[DFT (PBEsol)] TaV2Rh3Ni6 (C2/m, No. 12), (100) biaxial strain, ε = +3%: V/N = 12.5 Å³ per atom
[DFT (r2SCAN)] BaBiS3 (Pm-3m, No. 221): V/N = 28.4 Å³ per atom
[HSE06+D3] C16H4Br4N4 (P-1, No. 2), (100) biaxial strain, ε = +2.4%: V/N = 14.6 Å³ per atom
[CHGNet 0.3.0 (machine-learned potential)] cubic double perovskite Ba2ZnUO6: V/N = 15.3 Å³ per atom
[hybrid DFT (HSE06)] Hf2Ni2Au (P4/mbm), -3% biaxial strain in the (100) plane: V/N = 15.3 Å³ per atom
[optPBE-vdW] ZnS (P3m1): V/N = 20.4 Å³ per atom [experiment: ZnS (16-layer polytype, P63mc): volume = 19.78 Å³/atom (diffraction)]
[SOGGA11] tetragonal silver gallium sulfide, [100] axis strained uniaxially by +2%: V/N = 22.8 Å³ per atom [experiment: unstrained AgGaS2 (I-42d): volume = 21.30 Å³/atom (diffraction)]
[DFT (r2SCAN)] Cu2ZnPbS4 (Ama2): V/N = 20.6 Å³ per atom